Computed values

crystal	space group	case	method	remark	result	lab value
calcium aluminum fluoride CaAlF6	Fm-3m, #225	under uniaxial strain of -0.75% in the [111] direction	DFT-PBEsol	without LO-TO splitting	highest Γ-point phonon frequency 582 cm-1	-
B5PAs2Sb2	Imm2, #44	-	DFT-PBEsol	-	V/N 14.7 Å³/atom	-
ordered Ba0.5Ca0.5AgTeF	P4mm, #99	P = 3 GPa	DFT-PBEsol	-	V/N 20.9 Å³/atom	-
ZnMnHg2S2Se2	P1, #1	+1.5% (001) biaxial strain	DFT (LDA)	-	largest single-site spin moment (m_max) 4.580 Bohr magnetons	-
VPd2Ni	P4/mmm	on the lattice of VPd2Au	DFT-r2SCAN	-	⟨d_NN⟩ 2.762 Å; avg. NN distance at the Ni site (12 neighbors) 2.777 Å	-
hafnium tantalum niobium carbide HfTaNbC3	Imm2, #44	-1.5% strain along [100], no Poisson relaxation	DFT-PBEsol	-	density of states within about 0.2 eV of the Fermi energy 0.295 states/eV per atom; strain energy per atom 4.801 meV per atom; axial stress under uniaxial loading (tensile positive) -9.221 GPa	-
barium nickel silicide BaNi2Si	Pmmn, #59	-	mBEEF	-	E_form -0.44 eV per atom	-
Ni3PtAu4	R-3m	-	RPA@PBEsol	doubtful: it includes the strain energy of another functional's geometry	E_form 0.10 eV per atom	-
GeSi2	I-4m2	-2% biaxial strain in the (001) plane	DFT-r2SCAN	-	relative change in the (001) interplanar spacing 1.441 %	-
Be4IrAl intermetallic	F-43m, #216	-	DFT-r2SCAN	-	harmonic average of the effective mass of holes over crystal directions 0.268 mₑ	-
potassium thallium lead bromide KTlPb2Br6	R3, #146	lattice parameters set to KTlSn2Br6 values	MACE-MPA-0 (machine-learned potential)	without LO-TO splitting	highest Γ-point phonon frequency 138 cm-1	-
K2SeI4	I4/mmm, #139	strained +3.38% in shear between [001] and [110]	DFT-r2SCAN	-	⟨d_NN⟩ 3.052 Å; smallest first-neighbour distance of selenium 2.823 Å; largest Se–ligand distance in the first coordination shell 2.823 Å	-
barium nickel oxide Ba3NiO4	R-3c, #167	under uniaxial strain of +2.4% in the [11-20] direction	rigid-ion Morse (force field)	-	lowest zone-center optical phonon frequency (negative if imaginary) 40.74 cm-1	-
ordered CdSe0.6Te0.4	R3m, #160	-	r2SCAN+D3(BJ)	-	calculated lowest direct bandgap 0.617 eV	CdSe0.6Te0.4 (hexagonal, P63mc): band gap = 1.55 eV (film, optical absorption)
lanthanum gold zinc germanide LaAu2ZnGe2	P-3m1, #164	-	DFT-HSE06	-	density of states within about 0.2 eV of the Fermi energy 0.342 states/eV per atom	-
ordered CuGaSe1.5Te0.5	C2, #5	-	vdW-DF3-opt2	doubtful: it includes the strain energy of another functional's geometry	E_form -0.37 eV per atom	-
CaBa2B2Se4S2	P-1, #2	-	DFT-HSE06	-	calculated band gap 2.69 eV	-
NH4At	Imm2, #44	+2% (001) biaxial strain	r2SCAN+D3(BJ)	-	lowest zone-center optical phonon frequency (negative if imaginary) -105.7 cm-1; one-third of the trace of the high-frequency dielectric tensor 3.119; directionally averaged long-wavelength refractive index 1.766	-
AuLaSrSTe2	Cmcm, #63	-	PET-OMat-S (machine-learned potential)	without LO-TO splitting	highest Γ-point phonon frequency 227 cm-1	-
VAu	Pmma	on the lattice of VPt	WC	-	density of states within about 0.2 eV of the Fermi energy 1.001 states/eV per atom; Fermi-surface average of v_F 2.764 10⁵ m/s	-
calcium magnesium sulfide CaMgS2	P4/mmm, #123	+3.6% (001) biaxial strain	DFT-HSE06	-	calculated lowest direct bandgap 2.964 eV; strain energy per atom 22.21 meV per atom; half-trace of the in-plane stress tensor (compression negative) 4.395 GPa	-
titanium gallium nitride Ti6Ga2N	I4/mmm, #139	-	MACE-MPA-0 (machine-learned potential)	doubtful	E_form -0.71 eV per atom	-
Zr6C3N2	C2/m, #12	-	DFT-PBEsol	-	lowest zone-center optical phonon frequency (negative if imaginary) 185.3 cm-1; electron-phonon coupling strength λ 0.323; electron MFP at 300 K 8.813 nm	-
D022 Al3Ta	-	-	RPA@r2SCAN	-	E_form -0.35 eV per atom	formation enthalpy = -0.247 eV/atom (298 K, Knudsen effusion mass spectrometry)